Simulation summary

In experiments on unstrained Bi2Te2S (R-3m), the volume is 32.29 Å³/atom (diffraction). Calculations on tetradymite Bi$_2$Te$_2$S (-2% axial strain in the [11-20] direction) with r²SCAN+rVV10 yield a V/N of 31.6 Å³ per atom.
With PET-OMat-S (machine-learned potential), we obtain for CSi3Ge4 (P3m1) a V/N of 19.5 Å³ per atom.
Measurements on unstrained In (I4/mmm) find a volume of 26.14 Å³/atom (diffraction). Calculations on face-centered tetragonal In (+3% (100) biaxial strain) with rev-vdW-DF2 yield a V/N of 27.9 Å³ per atom.
In the lab, unstrained PbS (Fm-3m) shows a volume of 26.06 Å³/atom (250 K, diffraction). Calculations on galena (PbS) (-0.5% axial strain in the [110] direction) with optB88-vdW yield a V/N of 28.0 Å³ per atom.
With LAK, we obtain for Ti$_6$InGaN$_2$ (No. 225) a V/N of 14.7 Å³ per atom.
Calculations on PtNi (No. 166) (-0.5% (11-20) biaxial strain) with DFT (LDA) yield a V/N of 12.6 Å³ per atom.
With DFT-r2SCAN, we obtain for Ba$_3$SiO (No. 74) (under an applied pressure of 3 GPa) a V/N of 29.0 Å³ per atom.
Measurements on unstrained ZnTe (P63mc) find a volume of 27.59 Å³/atom (diffraction). Calculations on wurtzite ZnTe (-0.75% (10-10) biaxial strain) with DFT-r2SCAN yield a V/N of 28.3 Å³ per atom.
With PET-OMAD-S (machine-learned potential), we obtain for W$_2$Ru$_5$Cu (No. 38) a V/N of 13.6 Å³ per atom.
With PET-OMat-S (machine-learned potential), we obtain for ZrCu$_2$Ni$_2$Ga (No. 44) (-0.5% (001) biaxial strain) a V/N of 13.5 Å³ per atom.
Calculations on PtPd$_2$Li (No. 123) with PET-MAD-S 1.6 (machine-learned potential) yield a V/N of 14.3 Å³ per atom.
With DFT-PBEsol, we obtain for K$_2$Cs$_2$SSe (No. 99) a V/N of 38.2 Å³ per atom.